Q: What does RPBE give for SrGa₂S₄ (Fddd, orthorhombic)?
A: The unit cell dimension a is 12.514 angstrom, the b is 21.066 angstrom and the lattice parameter c is 21.716 angstrom.
When it is measured, a = 12.222, b = 20.501, c = 20.843 Å (orthorhombic layered, single crystal, 293 K, Fddd setting, single-crystal XRD, on the paper's own axes).

Q: What does r2SCAN meta-GGA give for P₂Se₅ (P2₁/c, monoclinic)?
A: The unit cell dimension a is 7.068 angstrom, the b is 21.153 angstrom, the lattice parameter c is 5.972 angstrom and the beta is 114.13 deg.

Task: estimate the RPBE result for Ba2Cu3O4Cl2 (I4/mmm).
Answer: unit cell dimension a 5.601 angstrom and lattice parameter c 14.948 angstrom
Experiment gives it a = 5.514, c = 13.824 Å (polycrystal, 298 K, XRD Rietveld refinement).

Task: estimate the vdW-DF2 result for A15 Nb3Al (Pm-3n).
Answer: unit cell dimension a 5.287 angstrom
In experiments on it, a = 5.184 Å (Cr3Si type).

Task: estimate the r2SCAN-L result for 3R-ZrCl2 (R3m).
Answer: unit cell dimension a 3.399 angstrom and lattice parameter c 20.091 angstrom
As measured, it has a = 3.382, c = 19.378 Å (3-layer polytype, single crystal, single-crystal X-ray diffraction).

Q: What does r2SCAN+D3 give for In₄Se₃ (Pnnm, orthorhombic)?
A: The unit cell dimension a is 12.374 angstrom, the b is 15.327 angstrom and the lattice parameter c is 4.099 angstrom.
When it is measured, a = 15.297, b = 12.308, c = 4.081 Å (orthorhombic layered, X-ray diffraction, on the paper's own axes).

Task: estimate the DFT (PBE) result for chalcopyrite AgInS₂.
Answer: unit cell dimension a 5.925 angstrom and lattice parameter c 11.503 angstrom
In the lab, it shows a = 5.88, c = 11.2 Å (chalcopyrite).

Task: estimate the r2SCAN+D4 result for NbCo₃ (P6₃mc, hexagonal).
Answer: unit cell dimension a 4.708 angstrom and lattice parameter c 15.570 angstrom

Task: estimate the HSE06+D3 result for Cs2HgSn3Se8 (P212121).
Answer: unit cell dimension a 7.868 angstrom, b 12.348 angstrom and lattice parameter c 18.328 angstrom
Experimentally, Cs2HgSn3Se8 (P212121) has a = 7.92, b = 12.666, c = 18.538 Å (293 K, diffraction, on the paper's own axes).

Q: What does r2SCANh give for A15 V₃Sn?
A: The unit cell dimension a is 5.070 angstrom.
Measurements on it find a = 4.958 Å (diffraction).

Task: estimate the HSE06 hybrid DFT result for Ba₂HgS₅ (Pnma, orthorhombic).
Answer: unit cell dimension a 12.187 angstrom, b 8.759 angstrom and lattice parameter c 8.458 angstrom
Measurements on it find a = 12.19, b = 8.677, c = 8.371 Å (293 K, diffraction, on the paper's own axes).

Task: estimate the HSEsol result for galena (PbS).
Answer: unit cell dimension a 5.895 angstrom
In the lab, it shows a = 5.936 Å (galena).

Q: What does r2SCAN+rVV10 give for 3C-SiC?
A: The unit cell dimension a is 4.352 angstrom.
Experiment gives it a = 4.37 Å (zincblende).

Q: What does r2SCANh give for anti-ReO3 Cu₃N?
A: The unit cell dimension a is 3.792 angstrom.
In the lab, it shows a = 3.807 Å (ReO3 type).

Q: What does HSE06+D3 give for AuCd-type MoPt?
A: The unit cell dimension a is 4.397 angstrom, the b is 2.678 angstrom and the lattice parameter c is 4.879 angstrom.
Measurements on it find a = 4.475, b = 2.729, c = 4.914 Å (on the paper's own axes).

Task: estimate the LAK result for Mn5Si3-type Y₅Si₃.
Answer: unit cell dimension a 8.508 angstrom and lattice parameter c 6.434 angstrom
As measured, it has a = 8.409, c = 6.342 Å (polycrystal, powder X-ray diffraction).